AgMgSc₄Zn₂(112̄0) in R3̄m, No. 166, slab thickness = 7.2 Å / r2SCAN+SOC / near-Fermi-level density of states (DOS, window half-width ≈ 0.2 eV) 1.088 states/eV per atom
AlCoTi(001) in Cmcm, No. 63, slab thickness = 8.0 Å / HSE12s / calculated band gap 0.0 eV
Hf₃S₄Te₂ in P3m1, No. 156, Zr_Hf defect (site 2 of 3), on 1 of 12 sublattice sites / rVV10 / near-Fermi-level density of states (DOS, window half-width ≈ 0.4 eV) 0.247 states/eV per atom
CuNiZr₄ in I422, No. 97 / OFR2 / near-Fermi-level density of states (DOS, window half-width ≈ 0.4 eV) 1.195 states/eV per atom
Cd₅S₆SeZn₂ in R3m, No. 160, neutral Seᵢ defect, calculated in a cell of 42 atoms / GGA-PBEsol / calculated widest gap in the density of states around EF 0.275 eV / calculated energy gap between occupied and unoccupied states 0.275 eV
Ga₂MoNb₂ in P4/mbm, No. 127, neutral Oᵢ defect, calculated in a cell of 30 atoms / GGA-PBEsol / near-Fermi-level density of states (DOS, window half-width ≈ 0.4 eV) 0.453 states/eV per atom
IrRu₃(100) in Imm2, No. 44, slab thickness = 4.1 Å / GGA-PBEsol / surface energy γ 3.6 J m-2
CaZn in P6₃/mmc, No. 194, Mg_Zn defect (site 2 of 2), on 1 of 16 sublattice sites / r2SCAN meta-GGA / energy of substitution 0.9 eV
chalcopyrite cadmium germanium diarsenide, Al_Ge defect, on 1 of 10 sublattice sites / HSE06 hybrid DFT / calculated widest gap in the density of states around EF 0.600 eV / calculated energy gap between occupied and unoccupied states 0.000 eV [expt.: undoped CdGeAs2 (I-42d): band gap 0.57 eV]
BaPtZn4 in Pmma, neutral Ba vacancy, 24-atom cell / r2SCAN meta-GGA / near-Fermi-level density of states (DOS, window half-width ≈ 0.4 eV) 0.449 states/eV per atom
PdCr2Te4 in I41/amd, Ti substituting for Cr, 1 in 8 / HSE12s / net spin magnetisation per cell 20.04 Bohr magnetons / maximum local spin moment 3.434 Bohr magnetons
HfVS4 in P-3m1, In substituting for V, 1 in 6 / MVS / near-Fermi-level density of states (DOS, window half-width ≈ 0.4 eV) 0.341 states/eV per atom / near-EF spin polarization 87.50 % / net spin magnetisation per cell 4.01 Bohr magnetons / maximum local spin moment 1.309 Bohr magnetons
O₂₄Sc₁₅Sn in C2, No. 5 / r2SCAN meta-GGA / maximum local spin moment 0.220 Bohr magnetons
Fe₂Sb₃(101̄1) in R3̄c, No. 167, slab thickness = 5.2 Å / r2SCAN meta-GGA / net magnetization 0.9 Bohr magnetons per atom
TiS₃ (titanium trisulphide) in P2₁/m, No. 11, Pt_S defect (site 1 of 3), on 1 of 24 sublattice sites / r2SCAN+rVV10 / unit-cell parameter a 4.920 Å / b lattice parameter 3.407 Å / unit cell dimension c 8.900 Å / d_avg (doped site to nearest atom) 2.254 Å / relative change in mean atomic volume -1.367 %
AgScTe₂ in R3m, No. 160, neutral V_Te defect (4-fold site), calculated in a cell of 28 atoms / r2SCAN meta-GGA / calculated widest gap in the density of states around EF 0.788 eV / calculated energy gap between occupied and unoccupied states 0.788 eV
CoFeTiV(110) in F4̄3m, No. 216, slab thickness = 4.1 Å / PBEsol+DMFT / largest long-lived d-shell local moment in the paramagnetic state 0.365 Bohr magnetons / maximum equal-time d-shell moment 1.997 Bohr magnetons / quasiparticle mass enhancement 1.407
Ti₂N (dititanium nitride) in P3̄m1, No. 164 / r2SCAN+rVV10 / near-Fermi-level density of states (DOS, window half-width ≈ 0.4 eV) 0.746 states/eV per atom
In2Ga4PSb5 in P3m1, Sn substituting for Sb (site 1 of 5), 1 in 20 / r2SCAN+D3(BJ) (remark: doubtful: the moment doesn't fit the electron count, so bands are partly filled on this k-mesh) / calculated energy gap between occupied and unoccupied states 0.000 eV
Ba3CaTa2O9 in P-3m1, W substituting for Ta, 1 in 6 / B1WC / calculated widest gap in the density of states around EF 3.092 eV / calculated energy gap between occupied and unoccupied states 1.233 eV / net spin magnetisation per cell 1 Bohr magnetons / maximum local spin moment 0.646 Bohr magnetons
Al₃As₅BGa in R3m, No. 160 / PET-OMAD-S+D3(BJ) (machine-learned potential) / lowest optical-branch frequency at the BZ center (negative for an imaginary mode) 43.94 cm-1
In7GaP8 in Fmm2, neutral P-on-In antisite (site 2 of 3), 32-atom cell, from the pure elements / DFT-LDA (remark: doubtful: it includes the strain energy of another functional's geometry) / formation enthalpy 2.3 eV
Ni2AuCu8 in C2/m, (001) surface, 11.0 Å film / HSE06 hybrid DFT / calculated band gap 0.0 eV
Ge4SiC in I-4m2, Ga substituting for Ge (next to 2 C and 2 Ge), 1 in 20 / PET-OMAD-S (machine-learned potential) / energy of substitution -0.3 eV
CuMoPt₂(110) in P4/mmm, No. 123, slab thickness = 7.8 Å / HISS (remark: doubtful: it includes the strain energy of another functional's geometry) / surface energy γ 2.6 J m-2
6H-SiC in P63mc, F substituting for C (site 1 of 3), 1 in 24 / SCAN+rVV10 (remark: doubtful: the cell, or its vacuum, may be too small for this result) / calculated widest gap in the density of states around EF 1.381 eV [expt.: undoped SiC (6H, P63mc): band gap 2.86 eV (298 K, indirect)]
CaZnGe in P63/mmc, (11-20) surface, 8.5 Å film / HSE06 hybrid DFT / ionisation energy 3.8 eV
Ag₅Cu₂(100) in C2/m, No. 12, slab thickness = 4.7 Å / PET-OMAD-S (machine-learned potential) / surface energy γ 1.3 J m-2
Co₃IrTe₈ in C2/m, No. 12, sheet, 1L / MS-PBEl / near-Fermi-level density of states (DOS, window half-width ≈ 0.2 eV) 0.441 states/eV per atom
Hf₂Sb(001) in I4/mmm, No. 139, slab thickness = 14.2 Å / r2SCAN meta-GGA / electron work function 4.1 eV
Al₂PdTi₃, (100) film, t_film ≈ 10 Å, surface ∥ parent {110}_tet / HSE06 hybrid DFT / electron work function 4.0 eV
Al₂Ge₂O₇ in C2/c, No. 15 / HSE06@PBE / calculated Eg^dir 5.604 eV